Calculated properties

1. HfSi5C6 (space group P3m1, No. 156): SCAN CBM effective mass 0.88 m₀
2. ordered Sn0.125Si0.875 (space group Pm, No. 6): PBE cell volume per atom 22 Å3/atom
3. CaF2 (space group Fm-3m, No. 225): PET-MAD-S 1.6+D3(BJ) (machine-learned potential) cell volume per atom 13 Å3/atom [measured: volume 13.58 Å³/atom (diffraction)]
4. ScIn2GaO6 (space group R3, No. 146): LDA stiffness matrix element C33 255.7 GPa, stiffness matrix element C44 72.86 GPa, ν (Hill average) 0.329, isotropic aggregate V_P 6.782 km s⁻¹, shear sound speed (polycrystalline) 3.425 km s⁻¹, Debye temperature (elastic) 508.4 K
5. ordered Zr0.5Ti0.5N (space group P4/mmm, No. 123), biaxially strained by +1% in the (110) plane: PBEsol cell volume per atom 11 Å3/atom
6. ordered Zr0.8Hf0.2S2 (space group Immm, No. 71): r2SCAN cell volume per atom 20 Å3/atom
7. CaFe2HfO6 (space group R32, No. 155): SevenNet-0 (machine-learned potential) cell volume per atom 11 Å3/atom
8. rhombohedral BiFeO3 (space group R3c), at 15 GPa: LDA+U CBM effective mass 1.05 m₀
9. ZrSi2C3 (space group P63mc): PET-MAD-S 1.6 (machine-learned potential) incompressibility 173 GPa
10. GeHfO4 (space group Cmmm), -2.4% uniaxial strain along [001]: SevenNet-l3i5 (machine-learned potential) minimum optical phonon frequency ω_min at the Γ point (imaginary modes negative) 139.6 1/cm
11. YSc2In2N5 (space group Cm): SevenNet-0 (machine-learned potential) (remark: without LO-TO splitting) maximum zone-center phonon frequency (no LO-TO splitting) 549 1/cm
12. Mg2ZnO3 (space group P-3m1, No. 164), (0001) plane strained biaxially by +1.5%, remaining dimensions unchanged: rigid-ion Morse (force field) E_strain 5.335 meV per atom, mean in-plane stress (negative in compression) 5.868 GPa